Computed values

compound & space group & system & functional & remark & result & experimental value \\
\hline
CaCo2Si2 & I4/mmm & -2.4% biaxial strain in the (001) plane & BEEF-vdW & - & density of electronic states g(E) within roughly 0.2 eV on either side of the Fermi level 0.418 states/eV per atom; energy relative to the unstrained structure 14.04 meV per atom; average in-plane stress (tensile positive) -6.200 GPa & - \\
MoVP2 & Imm2, orthorhombic & - & PBEsol+DMFT & - & calculated energy gap 0.00 eV & - \\
TiAs & P6_3/mmc, hexagonal & +4.5% uniaxial deformation along [11-20] & LDA & - & density of electronic states g(E) within roughly 0.2 eV on either side of the Fermi level 0.450 states/eV per atom; energy relative to the unstrained structure 15.24 meV per atom; uniaxial normal stress (compression negative) 6.548 GPa & - \\
Ru3Co3Ta2 & Fmmm, orthorhombic & - & SevenNet-0 (machine-learned potential) & - & bulk modulus 234 GPa & - \\
Bi2Se2Te & Immm, orthorhombic & - & HSE12 & - & calculated energy gap 1.04 eV & Bi2Se2Te (alloy, R-3m): band gap 0.25 eV (ARPES at 10-80 K) \\
Pd2CaPAs & I4mm, tetragonal & - & MACE-MPA-0 (machine-learned potential) & without LO-TO splitting & highest Γ-point phonon frequency 268 cm-1 & - \\
ordered AuSeI0.25Br0.75 & P1, triclinic & - & HSE06 & - & calculated energy gap 1.09 eV & - \\
In6Sr4O12Te & I-43m, cubic & - & r2SCAN+D3(BJ)-ATM & doubtful: it includes the strain energy of another functional's geometry & E_f -2.02 eV/atom & - \\
Ga2Ir & Immm, orthorhombic & - & LDA & - & cell volume per atom 16.5 Å³ per atom & Ga2Ir (Cmcm): volume 15.32 Å³/atom (diffraction) \\
ordered Ga0.75Al0.25N & P3m1, trigonal & (0001) in-plane biaxial strain of -2.4% & GFN1-xTB (tight binding) & - & cell volume per atom 12.4 Å³ per atom & - \\
MgBaOPo & P6_3mc, hexagonal & (0001) in-plane biaxial strain of +1% & PET-MAD-S 1.6 (machine-learned potential) & - & energy relative to the unstrained structure 1.515 meV per atom; average in-plane stress (tensile positive) 0.867 GPa & - \\
ordered In0.6Al0.4P0.4As0.6 & R3m, rhombohedral & - & PBE0-1/3 & - & calculated energy gap 2.51 eV & - \\
Ta2O5 & C2/m, monoclinic & (100) in-plane biaxial strain of +2% & PBEsol & - & cell volume per atom 18.4 Å³ per atom & unstrained Ta2O5 (Pmmm): volume 12.73 Å³/atom (diffraction) \\
Al2RhPt2Ru & P-4m2, tetragonal & - & r2SCAN & - & E_f -0.21 eV/atom & - \\
1T-SnSe2 & P-3m1, trigonal & +4.5% [11-20]/[1-100] shear strain & r2SCAN+D3(BJ) & - & lowest optical-branch frequency at the BZ center (negative for an imaginary mode) 120.5 cm-1 & - \\
Mg2SiO4 & Cmc21 & +2.4% biaxial strain in the (001) plane, other dimensions held & r2SCAN & - & average nearest-neighbor distance 1.864 Å; distance from magnesium to the closest atom in its first coordination shell 2.023 Å; longest Mg bond length in the first coordination shell 2.131 Å & - \\
ordered CuIn0.5Al0.5Se2 & I-4, tetragonal & (001) in-plane biaxial strain of +1.5% & LDA & - & cell volume per atom 22.2 Å³ per atom & - \\
In5AlAs3Bi3 & P3m1 & -3% uniaxial strain along [11-20], other dimensions held & r2SCAN & - & lowest optical-branch frequency at the BZ center (negative for an imaginary mode) 18.07 cm-1 & - \\
AuGeSb & P2_13, cubic & - & PET-OMAD-S (machine-learned potential) & - & cell volume per atom 21.7 Å³ per atom & - \\
NiPd2Ta & P4/mmm, tetragonal & (001) in-plane biaxial strain of -1.2% & EAM (force field) & doubtful: it relaxed to a cell whose proportions differ from the given one's by over 8% & energy relative to the unstrained structure 4.221 meV per atom; average in-plane stress (tensile positive) -3.963 GPa & - \\
Mg3Hg2Se5 & I-4m2 & - & PBEsol & doubtful & one-third of the trace of the high-frequency dielectric tensor 7.575; mean long-wavelength refractive index 2.752 & - \\
Tl3KF4 & Pm, monoclinic & - & PBEsol & - & G_VRH 7.35 GPa; isotropic Young's modulus in the Voigt–Reuss–Hill (VRH) scheme 19.61 GPa; Poisson's ratio ν_H in the Hill approximation 0.334; polycrystalline P-wave velocity 2.006 km s⁻¹; polycrystalline transverse sound velocity 1.002 km s⁻¹; θ_D from elastic constants 122.0 K & - \\
Pt3Mg5 & Cmmm, orthorhombic & - & r2SCAN & - & density of electronic states g(E) within roughly 0.2 eV on either side of the Fermi level 0.284 states/eV per atom & - \\
CoGa2Se4 & I-42m & -0.75% biaxial strain in the (001) plane & r2SCAN & - & net magnetization 0.00 μ_B/atom & - \\